formula  symmetry  system  method  remark  result  experiment
Hf4NiZn  Cmmm  -  HSE06  -  heat of formation -0.21 eV/atom  -
LaScGa2  No. 123  -  HSE06  -  cell volume per atom 22.6 Å³ per atom  -
3C-carborundum  -  +1% (111) biaxial strain, out-of-plane dimension fixed  r2SCAN  without LO-TO splitting  ω_max(Γ) 790 cm-1  unstrained SiC (3C (zinc blende), F-43m): highest zone-centre phonon = 797.5 cm⁻¹ (292 K, FTIR reflectance)
BeMg3SeS3  No. 8  -  PBEsol  doubtful  hole effective mass (harmonic mean over directions) 0.719 m₀  -
AuGaSe2O8  C2/m  -  r²SCAN+D4  without LO-TO splitting  ω_max(Γ) 933 cm-1  -
MgCu2GeTeSe3  No. 8  -  HSE06  -  cell volume per atom 24.2 Å³ per atom  -
L21 HfPd2Al  -  -  PET-OMAD-S (machine-learned potential)  -  cell volume per atom 16.0 Å³ per atom  -
Hg2Zn4S3Se3  P3m1  +2% uniaxial strain along [0001]  HSE06  without LO-TO splitting  ω_max(Γ) 320 cm-1  -
NiPd2O4  No. 65  -  PBEsol  -  N(E) within ~0.4 eV of E_F 0.613 states/eV per atom; frequency of the highest optical mode at Γ in the computed cell 558.8 cm-1  -
CaVZnF6  No. 149  +3.6% biaxial strain parallel to (0001)  PBEsol  -  frequency of the lowest Γ-point optical mode (negative values denote imaginary frequencies) 104.6 cm-1  -
Co3Al2Ge2  Immm  -0.5% biaxial strain in the (100) plane  r2SCAN  -  longest Al bond length in the first coordination shell 2.975 angstrom; perpendicular strain ε_⊥ along the (100) normal 0.360 %  -
InGa2AlAs4  No. 38  -1% axial strain in the [100] direction  PET-OMat-S (machine-learned potential)  -  E_strain 0.699 meV atom⁻¹; σ_uniaxial (tensile > 0) -0.894 GPa  -
BeO  P42/mnm  +3% biaxial strain in the (110) plane  MACE-MPA-0 (machine-learned potential)  -  E_strain 16.92 meV atom⁻¹; direction-averaged in-plane stress σ_ip (positive for tension) 11.96 GPa  -
CsGaSe2  C2/c  at 1 GPa  PBEsol  without LO-TO splitting  ω_max(Γ) 287 cm-1  -
HfZrPb  No. 129  lattice fixed to that of HfZrSn  r²SCAN+SOC  -  N(E) within ~0.2 eV of E_F 0.653 states/eV per atom  -
Pb4Ge3Sn  No. 160  -  r²SCAN+SOC  -  cell volume per atom 33.4 Å³ per atom  -